Simulation summary

Formula  Space group  lab value  Method  Shear modulus μ [GPa]  Tensile modulus [GPa]
AlB2-type TaB2  P6/mmm  shear modulus = 228 GPa (powder), Young's modulus = 478 GPa (ceramic, 298 K, extrapolated to zero porosity)  r²SCAN  205.5  507
Co<sub>2</sub>HfSi<sub>2</sub>  I4/mmm, #139  -  GGA-PBE  108  272